First-principles data

When Au1 Pd1 (space group I41/amd) is calculated with LAK, the density of states within about 0.2 eV of the Fermi level is 0.411 states/eV per atom. When TaTi2 (space group Cmmm) is calculated with PBEsol, the density of states within about 0.2 eV of the Fermi level is 1.959 states/eV per atom, the Drude plasma energy (mean over directions) is 5.713 eV and the resistivity times mean free path, ρλ (mean over directions) is 5.101 10⁻¹⁶ Ω m². We ran PBEsol on Cu1 Ge2 Pd1 Sr1 (space group I-4m2) and found that its density of states within about 0.2 eV of the Fermi level is 0.477 states/eV per atom, its shear modulus (Hill average) is 34.75 GPa, its Young's modulus (Hill average) is 91.81 GPa, its elastic constant C11 is 144.8 GPa, its elastic constant C12 is 40.49 GPa and its elastic constant C13 is 68.80 GPa. We ran r²SCAN+SOC on PdPt5Ag2 (space group Immm) (+1.6% uniaxial strain along [001], other dimensions held) and found that its density of states within about 0.2 eV of the Fermi level is 0.870 states/eV per atom. We ran optB88-vdW on Fe2Zn3 (space group P-3m1) and found that its density of states within about 0.2 eV of the Fermi level is 0.744 states/eV per atom, its spin polarisation near the Fermi level is -41.98 % and its largest spin moment on one atom is 2.086 μB. We ran r²SCAN-L on Al2 Nb1 Pt1 (space group P4/mmm) and found that its density of states within about 0.2 eV of the Fermi level is 0.468 states/eV per atom and its mean Fermi velocity is 4.482 10⁵ m/s. We ran HSE06 on Sr2Ag3 (space group Immm) (remark: doubtful: it relaxed to a cell whose proportions differ from the given one's by over 8%) and found that its density of states within about 0.2 eV of the Fermi level is 0.377 states/eV per atom. When C4 Nb2 Ta1 W1 (space group Pmm2) (lattice parameters set to TaWMo2C4 values) is calculated with rev-vdW-DF2, the density of states within about 0.2 eV of the Fermi level is 0.606 states/eV per atom. We ran r²SCAN on VMnFeSn (space group F-43m) (on the lattice of TaMnFeSn) (remark: doubtful) and found that its density of states within about 0.2 eV of the Fermi level is 0.845 states/eV per atom, its mean Fermi velocity is 2.372 10⁵ m/s, its spin polarisation near the Fermi level is -57.77 % and its largest spin moment on one atom is 3.384 μB. When La2Ru2GeSi (space group P4mm) (at 4 GPa) is calculated with LDA, the density of states within about 0.2 eV of the Fermi level is 0.747 states/eV per atom. We ran PBEsol on ordered Mg0.75Hg0.25O (space group Pmm2) and found that its density of states within about 0.2 eV of the Fermi level is 0.040 states/eV per atom. When D022 VNi3 is calculated with r²SCAN, the density of states within about 0.2 eV of the Fermi level is 0.616 states/eV per atom, the mean Fermi velocity is 2.907 10⁵ m/s, the Drude plasma energy (mean over directions) is 3.898 eV, the Drude plasma energy (in the basal plane) is 3.884 eV, the Drude plasma energy (along c) is 3.925 eV and the resistivity times mean free path, ρλ (mean over directions) is 12.16 10⁻¹⁶ Ω m². We ran PBEsol+SOC on Fe1 O3 Sc1 (space group Amm2) (remark: not the ground state) and found that its density of states within about 0.2 eV of the Fermi level is 0.391 states/eV per atom, its largest spin moment on one atom is 3.469 μB and its largest orbital moment on one atom, in size is 0.056 μB. Experimentally, Fe1 O3 Sc1 (R3c) has an ordered moment of 3.71 μB (for Fe, 5 K, neutron powder diffraction). When anti-CdI2-type Ti2O (space group P-3m1) (under uniaxial strain of +2% in the [1-100] direction) is calculated with HSE06, the density of states within about 0.2 eV of the Fermi level is 0.249 states/eV per atom, the mean Fermi velocity is 5.251 10⁵ m/s, the energy relative to the unstrained cell is 4.495 meV/atom and the uniaxial stress, positive in tension is 6.003 GPa. We ran r²SCAN+SOC on Ag1 Ca2 (space group I4/mcm) and found that its density of states within about 0.2 eV of the Fermi level is 0.719 states/eV per atom. When Nb2B (space group R-3m) is calculated with HSE12s, the density of states within about 0.2 eV of the Fermi level is 0.829 states/eV per atom. When Au2 Pd1 Sn4 (space group R-3m) is calculated with r²SCAN, the density of states within about 0.2 eV of the Fermi level is 0.402 states/eV per atom. We ran OFR2 on BaLa2Ga3 (space group P4/mmm) (remark: doubtful: the cell isn't fully relaxed) and found that its density of states within about 0.2 eV of the Fermi level is 0.708 states/eV per atom. When Mg1 Sc1 Zr4 (space group Cmmm) is calculated with r²SCAN+rVV10, the density of states within about 0.2 eV of the Fermi level is 1.169 states/eV per atom. We ran r²SCAN on Al1 Cu2 Ti1 (space group Fm-3m) (under biaxial strain of +2% in the (110) plane, other dimensions fixed) and found that its density of states within about 0.2 eV of the Fermi level is 0.416 states/eV per atom, its mean Fermi velocity is 5.143 10⁵ m/s, its energy relative to the unstrained cell is 11.22 meV/atom and its mean in-plane stress, positive in tension is 6.401 GPa. When Ca3AgAl3Sn2 (space group P-62m) is calculated with WC, the density of states within about 0.2 eV of the Fermi level is 0.258 states/eV per atom. We ran WC on Al1 Au1 Ta1 (space group I4mm) and found that its density of states within about 0.2 eV of the Fermi level is 0.540 states/eV per atom and its mean Fermi velocity is 4.068 10⁵ m/s. We ran r²SCAN+D3(BJ) on ordered Sn0.25Ge0.75 (space group P3m1) (under uniaxial strain of -2% in the [11-20] direction) and found that its density of states within about 0.2 eV of the Fermi level is 0.051 states/eV per atom. We ran HSEsol on Ir1 Pt1 Rh2 (space group I-4m2) and found that its density of states within about 0.2 eV of the Fermi level is 0.908 states/eV per atom and its mean Fermi velocity is 5.518 10⁵ m/s. When Cu4 Rh1 Zn1 (space group F-43m) (lattice parameters set to RhAuCu4 values) is calculated with vdW-DF-cx, the density of states within about 0.2 eV of the Fermi level is 0.461 states/eV per atom. When ordered Rb0.5K0.5S3 (space group C2/m) is calculated with r²SCAN, the density of states within about 0.2 eV of the Fermi level is 1.018 states/eV per atom. When B1 In2 N1 P2 (space group Cm) (lattice parameters set to Ga2BNP2 values) is calculated with LDA, the density of states within about 0.2 eV of the Fermi level is 0.060 states/eV per atom. We ran rVV10 on ordered AgGaS1.5Te0.5 (space group P3m1) (lattice parameters set to In2Ga2S3Te values) and found that its density of states within about 0.2 eV of the Fermi level is 0.511 states/eV per atom. We ran r²SCAN+SOC on Ti2InC MAX phase (uniaxial strain ∥ [0001]: -2.25%, transverse dimensions constant) and found that its density of states within about 0.2 eV of the Fermi level is 0.289 states/eV per atom, its energy relative to the unstrained cell is 6.666 meV/atom and its uniaxial stress, positive in tension is -6.464 GPa. We ran WC on Cu1 Ga1 La1 Ni1 (space group R3m) and found that its density of states within about 0.2 eV of the Fermi level is 0.709 states/eV per atom and its mean Fermi velocity is 3.877 10⁵ m/s. When hcp Mn (space group P63/mmc) is calculated with HSE06, the density of states within about 0.2 eV of the Fermi level is 0.833 states/eV per atom and the mean Fermi velocity is 4.959 10⁵ m/s. When ZrNi6Al (space group P4/mmm) is calculated with HSE06, the density of states within about 0.2 eV of the Fermi level is 0.477 states/eV per atom.